Q: What does LDA give for B2 RhAl (space group Pm-3m) ((111) plane strained biaxially by +1%) (remark: without LO-TO splitting)?
A: The highest zone-center phonon is 304 cm-1.

Task: estimate the PBEsol result for Se4 Sn3 (space group Pbam).
Answer: volume 27.6 Å³/atom

Q: What does PBEsol give for Ag1 Br4 Fr2 I2 Lu1 (space group I4/mmm)?
A: The electron effective mass is 0.24 m_e.

Q: What does r2SCAN give for Al4 O7 Sr1 (space group C2/c) (+2% strain applied along the [010] axis)?
A: The longest distance from Al to its first shell of neighbours is 1.810 Å and the mean transverse strain is -0.491 %.

Task: estimate the r2SCAN result for O8 Sr6 Zr1 (space group Fm-3m) (+3% strain applied along the [111] axis).
Answer: volume 17.7 Å³/atom

Task: estimate the MN15-L result for N3 Sc2 Ti1 (space group I4/mmm).
Answer: calculated band gap 0.00 eV

Task: estimate the vdW-DF3-opt2 result for Ag3 Au1 Te2 (space group R32).
Answer: hole mass (harmonic mean over directions) 0.712 m_e

Task: estimate the HSE03 result for NiAs-type SnCu (space group P63/mmc) (+1.2% biaxial strain in the (10-10) plane).
Answer: volume 19.2 Å³/atom
Experimentally, unstrained SnCu (P63/mmc) has a volume of 19.33 Å³/atom (diffraction).